Compound  Symmetry  Case  Theory  Remark  Result  measured
Ba3Hf2O9Sn  P-3m1, #164  -  PBE  -  directional harmonic mean hole mass ⟨1/m_h*⟩⁻¹ 1.131 m_e  -
RuNiSi2  P4/mmm  -  r2SCAN  -  volume per atom 12 Å³/atom  -
wurtzite MgSe  P63mc  -  PBEsol  -  electron effective mass 0.19 m_e  -
BiSb3Te6  -  sheet, +1% biaxial strain in its plane  RPBE+D3  -  electron effective mass 0.10 m_e  -
B2NP  P-6m2, #187  -  LDA  -  volume per atom 13 Å³/atom  -
AuMgPbY  F-43m, #216  +2% biaxial strain in the (001) plane, other dimensions held  PBE  without LO-TO splitting  highest-frequency Γ mode without LO–TO splitting 155 1/cm  -
cubic perovskite BaO3Zr  -  -  LDA  -  volume per atom 14 Å³/atom  volume 14.73 Å³/atom (diffraction)
Ba2PbSnO6  P4/mmm  -  PBE  -  Voigt–Reuss–Hill shear modulus 72.45 GPa; isotropic Young's modulus in the Voigt–Reuss–Hill (VRH) scheme 177.8 GPa; elastic modulus C11 216.2 GPa; elastic modulus C12 57.12 GPa; elastic modulus C13 54.67 GPa; elastic modulus C33 210.9 GPa  -
ordered Sn0.5Si0.5O2  Cmmm, #65  +1% biaxial strain in the (010) plane  PET-MAD-S 1.6 (machine-learned potential)  -  strain energy E_s 4.597 meV per atom; mean in-plane stress σ_∥ (positive = tensile) 7.341 GPa  -
GeMg2O6Si  R3, #146  -  SevenNet-0 (machine-learned potential)  -  Voigt–Reuss–Hill shear modulus 93.73 GPa; isotropic Young's modulus in the Voigt–Reuss–Hill (VRH) scheme 238.8 GPa; elastic modulus C11 357.4 GPa; elastic modulus C12 140.2 GPa; elastic modulus C13 78.89 GPa; elastic modulus C33 294.0 GPa  -
AgCsO  I4/mmm, #139  +1% biaxial strain in the (001) plane  PET-MAD-S 1.6 (machine-learned potential)  -  lowest q = 0 optical phonon frequency ν_opt (minus sign if imaginary) 34.00 1/cm  -
InLiO  P4222, #93  at 8 GPa  PBE  -  relative volume variation -12.17 %  -
ZrTaWSi6  P2  -  PBE  -  mean density of states in a window of roughly ±0.2 eV centred on E_F 0.312 states/eV per atom  -
antifluorite Na2Se  -  +2% uniaxial strain along [001]  PBE  -  strain energy E_s 0.940 meV per atom; longitudinal stress in uniaxial tension (+) or compression (−) 0.759 GPa  -
CsF6Sb  R-3, #148  -  GW (G0W0@PBE)  -  calculated direct gap E_g,dir 9.571 eV  -
Ba2O6ReW  Fm-3m, #225  -  PBEsol  -  mean density of states in a window of roughly ±0.2 eV centred on E_F 0.334 states/eV per atom  -
Ca2OS  P4/mmm, #123  -  HSE06@PBE  -  calculated direct gap E_g,dir 3.953 eV  -
HfS5SeSn2  -  sheet  HSE06@PBE  -  calculated VBM–CBM gap 1.5 eV  -
BaO6SrTi2  Pmm2, #25  at 3 GPa  PBE  -  electron effective mass 0.58 m_e  -
F2Pd  I41/amd, #141  -  PBE  -  heat of formation -1.0 eV/atom  F2Pd (phase not stated): formation enthalpy -468.6 kJ/mol (298.15 K)
HfS2Se2V  P-3m1, #164  -  PBE+D3(BJ)  -  heat of formation -1.1 eV/atom  -
NbReS2Te2  P-6m2, #187  -  PBE+D3(BJ)  -  volume per atom 21 Å³/atom  -
WMoS3Te  P-6m2  -  PBE+D3(BJ)  -  unit cell dimension a 3.227 angstrom; cell parameter along the c axis 25.11 angstrom; D_calc 7.385 g/cm³; average distance from each atom to its closest neighbor 2.487 angstrom  -
HgS2Te2Zn3  P3m1, #156  -  PET-MAD-S 1.6 (machine-learned potential)  -  heat of formation -0.6 eV/atom  -
BaSr2Ti3O9  P-3m1  -  PBE  doubtful  directional harmonic mean hole mass ⟨1/m_h*⟩⁻¹ 1.163 m_e  -
Ti8Si7Ge  P2/m  -1.2% uniaxial strain along [100]  PBE  doubtful  strain energy E_s 0.572 meV per atom  -
As4Ge3  I-43d, #220  +1.6% biaxial strain in the (001) plane  r2SCAN  doubtful: differences from other cells or methods may come from unequal k-meshes, smearings or other settings  lowest q = 0 optical phonon frequency ν_opt (minus sign if imaginary) 54.99 1/cm  -
Al6C10Hf3Zr3  P3m1, #156  at 5 GPa  PBE  -  calculated VBM–CBM gap 0.0 eV  -
B2 AlRh  Pm-3m, #221  at 6 GPa  rSCAN  without LO-TO splitting  highest-frequency Γ mode without LO–TO splitting 295 1/cm  -
Al2BN3  -  sheet, +2% biaxial strain in its plane  r2SCAN  -  ionisation energy 5.6 eV  -
BaCdF4  R-3m, #166  -  PBEsol  without LO-TO splitting  highest-frequency Γ mode without LO–TO splitting 337 1/cm  -
GaS  R-3m, #166  +1.2% biaxial strain in the (0001) plane  r²SCAN+rVV10  -  calculated VBM–CBM gap 1.8 eV  GaS (3-layer polytype, R-3m): band gap 2.55 eV (film, room-temperature photoluminescence)